Simulation summary

| formula | space group | case | method | remark | result | expt. |
|---|---|---|---|---|---|---|
| GeSb2Se4 | - | sheet, -2% uniaxial strain in its plane, at right angles to a shortest lattice vector | DFT-r2SCAN | doubtful | electron affinity 4.56 eV | - |
| periclase (MgO) | - | - | GW (G0W0@PBE) | - | calculated band gap 7.35 eV | band gap = 7.8 eV |
| TaMoN2 | Imm2 | - | DFT-PBEsol | - | lattice constant a 2.898 Å; lattice constant b 11.47 Å; lattice constant c 4.919 Å; density 12.39 g/cm³; mean distance to the nearest neighbour 2.181 Å; shortest distance from Ta to its first shell of neighbours 2.176 Å | - |
| CuCrTiTe4 | Ima2 | - | BLYP | - | net magnetic moment 0.43 μB/atom | - |
| orthorhombic Cu₆TiW | Pmm2 | - | EAM (force field) | - | lowest optical phonon at the zone centre (negative if imaginary) 50.52 cm⁻¹ | - |
| orthorhombic GeHf₂O₈Si | Imm2 | - | DFT-r2SCAN | - | hole mass (harmonic mean over directions) 1.702 m_e | - |
| rhombohedral KNbO₃ | R3m | under 2 GPa | SevenNet-0 (machine-learned potential) | - | lowest optical phonon at the zone centre (negative if imaginary) 161.8 cm⁻¹ | - |
| Mg₂OSe₆Sn | - | isolated sheet | PBEsol+D3(BJ) | - | calculated smallest direct gap 1.562 eV | - |
| cubic CrTe₂ | Pa3̄ | spin-unpolarized | LAK | - | energy relative to the ferromagnetic start 1928 meV per Cr atom | - |
| tetragonal GeSi₆Sn | P4̄2m | - | DFT-PBE | - | lowest optical phonon at the zone centre (negative if imaginary) 83.86 cm⁻¹ | - |
| MnP2FeO6 | R3 | -1.5% biaxial strain in the (0001) plane, other dimensions held | DFT-PBE | - | mean distance to the nearest neighbour 1.658 Å; shortest distance from Mn to its first shell of neighbours 2.024 Å; longest distance from Mn to its first shell of neighbours 2.024 Å | - |
| rutile O₂Sn | P4₂/mnm | under uniaxial strain of -0.75% in the [100] direction | DFT-HSE06 | - | calculated band gap 2.85 eV | unstrained O2Sn (P42/mnm): band gap = 3.5 eV (approximate) |
| CsCl-type AlPt | - | - | LDA+SOC | - | calculated band gap 0.00 eV | AlPt (cubic chiral B20 (FeSi type), P213): band gap = 0 eV (metallic, no gap) |
| cubic CaO₄S | F4̄3m | - | PBEsol0 | - | calculated band gap 7.51 eV | - |
| orthorhombic Br₄Sb | Cmmm | - | PBE+D3(BJ) | - | volume 31.9 Å³/atom | - |
| Li2BaTa2O7 | I4/mmm | +0.75% uniaxial strain along [110] | PBE0@PBE | - | calculated band gap 4.68 eV | - |